GFN1-xTB (tight binding) predicts that ordered Ga$_{0.75}$Al$_{0.25}$P in I-42m has a V/N of 22.2 Å³ per atom.

r2SCANh+SOC gives SbSO$_3$F in P2$_1$/m a V/N of 16.7 Å³ per atom.

r2SCAN meta-GGA predicts that W$_4$Ti$_5$ in P-3m1 has a V/N of 16.2 Å³ per atom.

HSE06+D3(BJ) gives WNbSSe$_3$ in P3m1 a V/N of 19.1 Å³ per atom.

PET-OMat-S (machine-learned potential) gives MoWTa$_2$As$_4$ in Amm2 a V/N of 17.0 Å³ per atom.

r2SCAN meta-GGA predicts that Al$_5$Ta in Cm has a V/N of 16.1 Å³ per atom.

r2SCAN meta-GGA predicts that PtLaSb in F-43m has a V/N of 26.6 Å³ per atom.

r2SCAN meta-GGA predicts that HgCd$_3$S$_2$Se$_2$ in R3m (+3% biaxial strain parallel to (10-10)) has a V/N of 27.9 Å³ per atom.

PET-MAD-S 1.6 (machine-learned potential) gives Mg$_2$Na$_2$PSb in P4mm a V/N of 24.2 Å³ per atom.

SCAN+rVV10 gives Al$_3$MnTiHf$_2$ in P6mm (+2% uniaxial deformation along [11-20]) (remark: doubtful) a V/N of 17.1 Å³ per atom.

r2SCAN+rVV10 predicts that FeSc$_3$O in Pm-3m has a V/N of 16.3 Å³ per atom.

HSE06+D3(BJ) gives Sn$_3$Se$_4$Te$_2$ in P3m1 (pressure: 2 GPa) a V/N of 25.2 Å³ per atom.

r2SCAN meta-GGA gives GaRbGeBr$_6$ in P312 a V/N of 35.7 Å³ per atom.

GGA-PBEsol gives ZnAl6SnN8 in P-42m a V/N of 11.2 Å³ per atom.

PET-OMAD-S (machine-learned potential) gives InCu$_4$Mg in F-43m a V/N of 14.1 Å³ per atom.

r2SCAN meta-GGA gives AlInSc$_2$N$_4$ in P3m1 (pressure: 8 GPa) a V/N of 12.4 Å³ per atom.

SCAN+rVV10 predicts that gallium(III) sulfide in Imm2 has a V/N of 21.3 Å³ per atom. Experiment gives Ga2S3 (Cc) a volume of 21.34 Å³/atom (294 K, diffraction).

GGA-PBEsol predicts that V2Mn3 in Fmmm has a V/N of 11.2 Å³ per atom.

r2SCAN+SOC gives ZnS in P3m1 a V/N of 19.6 Å³ per atom. Experimentally, ZnS (10-layer polytype, P63mc) has a volume of 19.76 Å³/atom (diffraction).

GGA-PBEsol gives gallium tantalate in Pnc2 a V/N of 10.6 Å³ per atom.

DFT-LDA predicts that gamma-TiAl in P4/mmm has a V/N of 15.3 Å³ per atom.

r2SCAN meta-GGA predicts that Y2C in P-3m1 has a V/N of 23.3 Å³ per atom. Experiment gives Y2C (R-3m) a volume of 22.71 Å³/atom (diffraction).

r2SCAN meta-GGA predicts that Cu$_2$RbCs$_3$P$_2$ in Pm (-1.2% biaxial strain parallel to (100)) has a V/N of 31.9 Å³ per atom.

r2SCAN meta-GGA gives YZrSn4 in F-43m a V/N of 25.8 Å³ per atom.

PET-MAD-S 1.6 (machine-learned potential) predicts that Si7C in Pmm2 (-2.4% uniaxial strain along [010]) has a V/N of 17.0 Å³ per atom.

r2SCAN meta-GGA predicts that CuRhTi$_4$ in P4/mmm has a V/N of 15.3 Å³ per atom.

mBEEF gives Ta$_2$GeC in R3m a V/N of 13.7 Å³ per atom.

HSE06 hybrid DFT gives Fe$_2$MgO$_3$ in C2/m (pressure: 4.5 GPa) (remark: not the ground state; doubtful) a V/N of 9.6 Å³ per atom.

HISS predicts that Ni$_2$AlCu$_3$ in P3m1 (remark: doubtful) has a V/N of 12.1 Å³ per atom.

r2SCAN0 gives wurtzite indium phosphide in P6$_3$mc (+0.75% uniaxial deformation along [1-100]) a V/N of 25.4 Å³ per atom. As measured, unstrained InP (F-43m) has a volume of 25.41 Å³/atom (diffraction).

rVV10 predicts that HfTiSSe$_3$ in P3m1 has a V/N of 23.5 Å³ per atom.

DFT-LDA gives SnTe2 in Fdd2 a V/N of 39.2 Å³ per atom.